According to PBEsol, Zr₃SiO₈ (R-3m) (on the lattice of Zr3TiO8) has a mean distance to the nearest neighbour of 2.068 Å and a mean distance from the Si site to its 8 nearest neighbours of 2.035 Å. At the HSEsol level, wurtzite BN (+1% biaxial strain in the (0001) plane) shows a theoretical smallest direct gap of 9.670 eV. Measurements on BN (hexagonal (h-BN), P63/mmc) find a smallest direct gap of 6.45 eV (film, doped, 300 K, photocurrent excitation spectroscopy). At the LAK level, NbP (I4₁md) shows a bulk modulus of 181 GPa. As measured, NbP (I41md) has a bulk modulus of 207 GPa (synchrotron XRD in a diamond anvil cell). At the LDA level, TiMoS3Se (P3m1) (+1.5% biaxial strain in the (0001) plane) shows a density of states within about 0.4 eV of the Fermi level of 0.310 states/eV per atom. At the r2SCAN level, Zn₄HfSnO₈ (P2/m) (on the lattice of Cd4HfSnO8) shows a mean distance to the nearest neighbour of 2.025 Å and a mean distance from the Zn site to its 6 nearest neighbours of 2.445 Å. At the PBE+D3(BJ) level, Mo₄SSe₃Te₄ (P3m1) (-1.6% biaxial strain in the (0001) plane) shows an energy relative to the unstrained cell of 7.447 meV/atom and a mean in-plane stress, positive in tension of -3.362 GPa. At the PBE level, Sr3ZrTi2O9 (P-3m1) shows a theoretical band gap of 2.2 eV. According to r2SCAN, calcite CaCO₃ (-0.8% biaxial strain in the (0001) plane) has a strain normal to the (0001) plane of 1.117 %. At the PBEsol level, CaTe (P63/mmc) shows a static dielectric constant of 8. According to PBE+U, CuZnV₂O₇ (C2) has a magnetic moment of 0.1 μB/atom. According to r2SCAN, a sheet of Bi2S3 (+2% biaxial strain in its plane) has a mean distance to the nearest neighbour of 2.798 Å, a height between the outermost atoms of 6.455 Å, a shortest distance from S to its first shell of neighbours of 2.746 Å and a longest distance from S to its first shell of neighbours of 3.005 Å. According to r2SCAN, Ni₃Hg₂Ga (P4/mmm) (remark: doubtful: it includes the strain energy of another functional's geometry) has a formation energy of 0.0 eV/atom. At the PBEsol level, Mn₂HgS₃ (P3m1) shows a density of 4.978 g/cm³, a mean distance to the nearest neighbour of 2.424 Å, a lattice constant a of 4.006 Å, a lattice constant c of 19.52 Å and a mean distance from the Mn site to its 4 nearest neighbours of 2.413 Å. According to PBE, TaWMo₂N₄ (Pmm2) has a formation energy of -0.5 eV/atom. At the PBEsol level, MnZnTe₂ (R-3m) (+1.6% uniaxial strain along [0001]) shows a density of states within about 0.2 eV of the Fermi level of 0.510 states/eV per atom, a mean Fermi velocity of 4.901 10⁵ m/s, a spin polarisation near the Fermi level of -2.69 %, a largest spin moment on one atom of 3.565 μB, an energy relative to the unstrained cell of 1.224 meV/atom and a uniaxial stress, positive in tension of 1.054 GPa. According to PBEsol, fluorite-type NiSi₂ has a density of states within about 0.2 eV of the Fermi level of 0.298 states/eV per atom and a mean Fermi velocity of 6.648 10⁵ m/s.